Calculated properties

## arsenopyrite-type cobalt diantimonide
DFT (PBE) results
formation energy: -0.17 eV per atom
expt.: formation enthalpy -54 kJ/mol (298 K)

## LuAl3O6 in R3, no. 146
MACE-MPA-0 (machine-learned potential) results
formation energy: -3.26 eV per atom

## SrAg4PbO4 in C2
DFT (r2SCAN) results
mean electron effective mass: 0.76 electron masses

## HfTiRu2O8 in P2/m, no. 10, +1.2% uniaxial strain along [100]
DFT (PBE) results
remark: doubtful: the average over energy may be far from the value at the Fermi level itself, and can even change the other way
density of states within about 0.4 eV of the Fermi level: 0.663 states/eV per atom

## CsP4F13 in I-4, no. 82, -2.25% uniaxial strain along [001]
SevenNet-l3i5 (machine-learned potential) results
volume: 17.6 Å³ per atom

## Pb4SnSe5 in I4/mmm, no. 139, +0.75% shear strain between [100] and [001]
DFT (LDA) results
energy relative to the unstrained cell: 0.084 meV/atom
shear stress: 0.131 GPa

## AlB2-type hafnium diboride in P6/mmm, no. 191, +1.6% biaxial strain in the (0001) plane
DFT (PBEsol) results
density of states within about 0.2 eV of the Fermi level: 0.107 states/eV per atom
energy relative to the unstrained cell: 9.148 meV/atom
mean in-plane stress, positive in tension: 9.234 GPa

## In2TeP in Imma, at 4 GPa
r2SCAN+D3(BJ) results
volume: 24.3 Å³ per atom

## In4Se3S in R3m, at 1 GPa
PBE+D3(BJ) results
remark: doubtful: the gap is so narrow that the bands may be inverted
mean electron effective mass: 0.06 electron masses

## ordered Cd0.5Zn0.5Se in Pmc21, no. 26
HSE06@PBE results
theoretical band gap: 1.62 eV
expt.: Cd0.5Zn0.5Se (alloy, F-43m): band gap 2.1 eV (experimental value quoted from Adachi's 2009 compilation)

## hexagonal boron nitride, -0.5% biaxial strain in the (0001) plane
TPSS results
mean electron effective mass: 0.52 electron masses

## Au2PdIn in P4/mmm, no. 123, -1% biaxial strain in the (001) plane
PET-MAD-S 1.6 (machine-learned potential) results
volume: 17.4 Å³ per atom

## Na4Fe4PAs3 in Pmm2, no. 25
DFT (PBEsol) results
density of states within about 0.4 eV of the Fermi level: 0.537 states/eV per atom

## Nd2SbO2 in I4/mmm, no. 139, -2% biaxial strain in the (110) plane
PET-OMat-S (machine-learned potential) results
energy relative to the unstrained cell: 7.812 meV/atom
mean in-plane stress, positive in tension: -2.916 GPa

## anatase-type zirconium(IV) oxide, +2% biaxial strain in the (001) plane
SevenNet-0 (machine-learned potential) results
energy relative to the unstrained cell: 8.010 meV/atom
mean in-plane stress, positive in tension: 4.262 GPa

## Sn2PtSSe5, two-dimensional (2D) nanosheet, +1.5% biaxial strain in its plane
DFT (LDA) results
remark: doubtful
electron affinity: 5.03 eV

## HfSiO4 (hafnium(IV) silicate) in F222, no. 22
DFT (PBE) results
density: 3.955 g/cm³
mean distance to the nearest neighbour: 1.734 Å
lattice constant a: 5.123 Å
lattice constant b: 10.70 Å
lattice constant c: 16.59 Å
mean distance from the Hf site to its 4 nearest neighbours: 1.944 Å
expt.: HfSiO4 (hafnon, I41/amd): density 6.97 g/cm³ (calculated from X-ray cell, synthetic)

## Zr2TiMoN4 in I-4m2, no. 119, -1% biaxial strain in the (001) plane
DFT (PBEsol) results
density of states within about 0.2 eV of the Fermi level: 0.535 states/eV per atom
energy relative to the unstrained cell: 4.799 meV/atom
mean in-plane stress, positive in tension: -7.331 GPa

## W6MoN7 in Cm, +1% uniaxial strain along [010], other dimensions held
DFT (PBE) results
density of states within about 0.4 eV of the Fermi level: 0.537 states/eV per atom
energy relative to the unstrained cell: 1.986 meV/atom
uniaxial stress, positive in tension: 6.075 GPa

## ordered Ga0.5Al0.5N in Pmn21, no. 31
DFT (PBE) results
theoretical band gap: 2.74 eV

## KCoO2 in Cmme
LDA+U results
theoretical band gap: 1.39 eV

## HfZrGe2O8 in I-4, no. 82, +1% biaxial strain in the (001) plane
DFT (PBE) results
volume: 10.8 Å³ per atom

## Zr3GeO8 in Immm, +1% uniaxial strain along [010]
WC results
theoretical band gap: 1.96 eV

## NaAlHf2O6 in P4/mmm, no. 123
DFT (PBEsol) results
formation energy: -2.50 eV per atom